Computed values

SnS:N ([N] = 10^16 cm⁻³, growth temperature 500 °C, anion share 0); our DFT code (r²SCAN); log10 of the holes per cm³: 19.34; acceptor level: 0.00138 eV; log10 of the compensating charge per cm³: 14.71; supersaturation: 0.0584 eV
ThSnSe3 [Pnma], In on Sn's site; r²SCAN+rVV10; room-temperature width of the emission band: 0.36 eV; defect's Huang-Rhys factor: 29.1
cristobalite-type BPO4 [I-4]; r2SCAN; hole self-trapping energy: 1.02 eV; depth of the self-trapped hole's level: 2.60 eV
cubic PtGa [Pm-3m], (110) face; r2SCAN; work function: 4.8 eV
SnS doped to 10^19.43 atoms/cm³ with sodium and to 10^19.4 atoms/cm³ with lead (grown at 200 °C, anion share 1); VASP (PBEsol with hybrid band edges); log10 of the holes per cm³: 19.43; log10 of the solubility per cm³: 19.28; supersaturation: 0.0315 eV
tetragonal Ba3Al8 [I4/mmm]; PBE; net moment: 0.0 μB per atom
rhombohedral Ni4As3Te2 [R3m]; r²SCAN, from the Fermi surface; mean plasma frequency: 4.30 eV
tetragonal LaRh2Si2 [I4/mmm], (103) face; r2SCAN; work function: 3.7 eV
GaAs with 35% AlAs, doped with 10^17.55 cm⁻³ Be, grown at 600 °C with anion share 0.42; our DFT code (r²SCAN) (remark: an upper limit); log10 of the compensating charge per cm³: 12
hexagonal Zr3Cu4Si2 [P-62m]; r2SCAN; density: 7.00 g/cm³; energy above competing phases: -16 meV/atom; cohesive energy: 5.23 eV/atom; states at Fermi level: 0.37 per eV per atom
rhombohedral NaLiH2 [R-3m]; PBE; volume: 11 Å³ per atom
tetragonal ZrPt5Ga2 [I4/mmm], H interstitial; r2SCAN; binding energy of one added H atom: -1.08 eV; volume that one added H atom takes up: 3.8 Å³; change of the cell's net moment with one H atom added: 0.00 μB
Pt2In2Sn [P63/mmc]; LDA; density: 12.01 g/cm³; states at Fermi level: 0.30 per eV per atom
tetragonal RbLiSe [P4/nmm]; HSE06; theoretical least direct gap: 3.44 eV
monoclinic Ga2ZrTeO8 [P2]; r2SCAN; density: 6.26 g/cm³; energy above competing phases: 56 meV/atom; cohesive energy: 5.17 eV/atom
YbPtGe [Pnma]; r²SCAN+rVV10; theoretical band gap: 0.0 eV [experiment: band gap 0 eV (a metal, no gap)]
triclinic LiSi11BO24 [P1]; PBEsol; volume: 21 Å³ per atom
tetragonal BaSr2TiO5 [P4/mmm]; r2SCAN; theoretical band gap: 1.8 eV
ZnSc2O4 spinel; r2SCAN; volume: 12 Å³ per atom
SrYSi4N7 [P63mc]; DD-r²SCANH with spin-orbit coupling; theoretical band gap: 5.0 eV
Al2O3: the α-Al2O3(0001) surface with 2 Al and 2 F added, and 1 O removed, structure a352d9; our DFT code (PBEsol); energy from the start: 0.00 eV
monoclinic CdP2H6Br2 [C2/m]; r²SCAN+rVV10; volume: 17 Å³ per atom
⅔ H + ⅓ SH on Si(111) at +3% strain; our DFT code (LDA); grafting energy: -0.155 eV per site; ionisation potential: 4.85 eV; electron affinity: 4.57 eV
cubic LaPd2 [Fd-3m]; r2SCAN; volume: 20 Å³ per atom
cubic Ag2BeCl4 [Fd-3m]; DD-RSH-CAM with spin-orbit coupling; theoretical band gap: 5.5 eV
tetragonal Te2I [P4/nmm], compare: structure; PBE against the same structure; energy in PBE above the lower structure in its try's report: 63 meV per atom
trigonal MnF2 [P-3m1]; r²SCAN+rVV10; net moment: 0.0 μB per atom
rhombohedral Ba3AlSnF5 [R3m]; r2SCAN; volume: 22 Å³ per atom
tetragonal Y4Mg4H [P4/mmm]; r2SCAN; volume: 24 Å³ per atom
tetragonal CsAu(IO3)4 [I-4]; HSE06; theoretical least direct gap: 3.39 eV [experiment: CsAu(IO3)4 (C2): band gap 2.6 eV]
monoclinic SrLaH5 [C2/m]; r2SCAN; net moment: 0.0 μB per atom
orthorhombic ScSBr [Pmmn]; r²SCAN+D4; density: 3.38 g/cm³; energy above competing phases: -8 meV/atom